At the LDA level, neutral Si on the Pd site (Si_Pd) (11-fold site) in Pd5SiY (No. 123) (supercell of 28 atoms) shows a density of states within about 0.4 eV of the Fermi level of 0.299 states/eV per atom.

According to LDA, S substituting for O (S_O) in Ba2FeO6Ru (No. 225) (site fraction 1/24) (remark: not the ground state; doubtful: the cells may be in different spin or electronic states, so their differences needn't come from the stated change) has a net spin moment of the cell of 19.2 μB.

According to r2SCAN, C3Ge2Sn3 (No. 6) has a volume of 17.9 Å³ per atom.

According to GAM, F substituting for O (F_O) (next to 2 Pt) in Ca2O4Pt (No. 55) (site fraction 1/16) has a net spin moment of the cell of 0.998 μB and a largest spin moment on one atom of 0.569 μB.

At the PBEsol level, the (100) surface of InSbSe3 (Pnma) (10.1 Å film) shows a theoretical smallest direct gap of 0.964 eV. In experiments on bulk InSbSe3 (Pnma), the band gap is 0.92 eV (optical measurement).

According to GAM, a film with its surfaces parallel to the (100) planes of C2CoSc (roughly 12 angstroms thick) has a work function of 3.82 eV.

At the PBEsol level, Na4Br3Cl (Pm-3m) shows a mean electronic relative permittivity of 2.840, a long-wavelength refractive index (mean over directions) of 1.685 and a birefringence (extraordinary less ordinary index) of 0.000.

At the PBEsol level, the AuBaGa(001) surface (No. 198) (6.9 Å thin film) shows a surface energy of 0.78 J/m².

At the optB88-vdW level, Si substituting for Sb (Si_Sb) (4-fold site) in Ag4BiSb3Sr2 (No. 21) (site fraction 1/9) (remark: doubtful: it includes the strain energy of another functional's geometry) shows a substitution energy of 0.73 eV.

At the HSE06 level, As substituting for Ge (As_Ge) (site 8 of 8) in Ge2SiSn (No. 1) (site fraction 1/16) shows a theoretical widest gap near the Fermi level of 0.320 eV and a theoretical gap between filled and empty levels of 0.000 eV.

According to HSE06, Au substituting for Ir (Au_Ir) in Cu3Au-type Ir3Ti (site fraction 1/24) has a density of states within about 0.4 eV of the Fermi level of 0.472 states/eV per atom.

At the vdW-DF-cx level, AlInLa14 (No. 123) shows a density of states within about 0.4 eV of the Fermi level of 1.397 states/eV per atom.